Calculated properties

cubic GeTe / HSE06 hybrid DFT / calculated bandgap 0.72 eV [experiment: GeTe (R3m): optical gap = 0.5 eV]
BaCaSi4 (space group I-4m2) / HSE06 hybrid DFT (remark: doubtful: it includes the strain energy of another functional's geometry) / E_f -0.30 eV atom⁻¹
As₂La₃Te (space group Immm, orthorhombic) / SevenNet-0 (machine-learned potential) / lowest zone-center optical phonon frequency (negative if imaginary) 57.33 1/cm
O₈SiTiZr₂ (space group Imm2, orthorhombic), at the lattice parameters of Zr₂TiGeO₈ / HSE06 hybrid DFT / calculated Eg (direct) 3.935 eV
ordered Mg₀.₅Hg₀.₅O (space group R-3m, rhombohedral), uniaxial [0001] strain of +2.4% / DFT (PBEsol) / volume per atom 13.5 Å³/atom
InPS (space group P21/m) / PET-OMAD-S (machine-learned potential) / volume per atom 20.0 Å³/atom
Li (space group Im-3m) / rev-vdW-DF2 / volume per atom 20.4 Å³/atom [experiment: volume = 21.05 Å³/atom (20 K, diffraction)]
AgGe₂IrSr (space group I-4m2, tetragonal) / r2SCAN-L / volume per atom 20.4 Å³/atom
Ba₃OS₄Si (space group R3m, rhombohedral) / TASK / conduction-band effective mass 0.68 m_0
CuInGa4Te8 (space group P-42m) / r2SCAN meta-GGA / lowest zone-center optical phonon frequency (negative if imaginary) 41.23 1/cm / Tr(κL)/3 at 300 K 4.451 W/m-K / lattice thermal conductivity κ⊥ (normal to c) at 300 K 4.802 W/m-K / κL along the c axis at 300 K 3.749 W/m-K / average lattice thermal conductivity of the isotopically pure crystal at 300 K 4.525 W/m-K
CsCl-type CoSi, under biaxial strain of -0.75% in the (001) plane / DFT (PBEsol) (remark: without LO-TO splitting) / highest Γ-point phonon frequency 282 1/cm [experiment: unstrained CoSi (B20 cubic, P213): highest zone-centre phonon = 423.4 cm⁻¹ (single crystal, 40 K, inelastic neutron scattering)]
InSiTe₃ (space group P-31m, trigonal) / rVV10 / lowest zone-center optical phonon frequency (negative if imaginary) 26.09 1/cm
Br₆PbRbTl (space group P312, trigonal), under biaxial strain of -0.75% in the (11-20) plane / GW (G0W0@r2SCAN) / calculated bandgap 3.36 eV
L12 TaIr3 (space group Pm-3m) / TM / mean density of states in a window of roughly ±0.2 eV centred on EF 0.339 states/eV per atom / mean Fermi speed 6.227 10⁵ m/s
Cd₈Cu₃Pt (space group Pm-3m, cubic) / PET-OMAD-S (machine-learned potential) / volume per atom 20.0 Å³/atom
AsAuSr₂ (space group R-3m, rhombohedral) / PBEsol0 (remark: doubtful: it includes the strain energy of another functional's geometry) / relative total energy (Fm-3m phase taken as zero) 67.58 meV atom⁻¹